First-principles data

Calculations on Ge2Sn3C3 (space group Pm) (-0.75% uniaxial strain along [100]) with r²SCAN yield a mean atomic volume of 17.8 Å³ per atom. With HSE06, we obtain for the indium gallium aluminum phosphide In3GaAl3P7 (space group R3m) a mean atomic volume of 22.6 Å³ per atom. Calculations on TiAl3-type InPd3 (-3% uniaxial strain along [100]) with PET-OMat-S (machine-learned potential) yield a mean atomic volume of 16.4 Å³ per atom. Calculations on L12 Al3Pu with HISS (remark: not the ground state) yield a mean atomic volume of 19.1 Å³ per atom. Calculations on intermetallic NbMoCo6 (space group P4/mmm) with r²SCAN+rVV10 yield a mean atomic volume of 11.7 Å³ per atom. Calculations on the copper oxide CuO (space group P6_3mc) with r²SCAN yield a mean atomic volume of 11.2 Å³ per atom. Experiment gives CuO (C2/c) a volume of 10.13 Å³/atom (diffraction). With MACE-MPA-0 (machine-learned potential), we obtain for the magnesium titanium oxide MgTiO3 (space group P4mm) a mean atomic volume of 13.1 Å³ per atom. In the lab, MgTiO3 (R-3) shows a volume of 10.26 Å³/atom (diffraction). With rev-vdW-DF2, we obtain for Pt2ZrS4Se2 (space group P3m1) a mean atomic volume of 20.5 Å³ per atom. Calculations on the calcium vanadium chromium boride CaVCrB6 (space group Imm2) (+0.8% biaxial strain in the (001) plane) with HSE12s yield a mean atomic volume of 9.3 Å³ per atom. Calculations on the cesium uranium oxide Cs2U2O7 (space group C2/m) (+0.75% biaxial strain in the (001) plane) with r²SCAN yield a mean atomic volume of 20.0 Å³ per atom. With HSE06, we obtain for Ta8Ru3Cu5 (space group P4mm) a mean atomic volume of 15.3 Å³ per atom. With GGA-PBEsol, we obtain for intermetallic PtNi7 (space group Cmmm) (+2.4% biaxial strain in the (001) plane) a mean atomic volume of 11.2 Å³ per atom.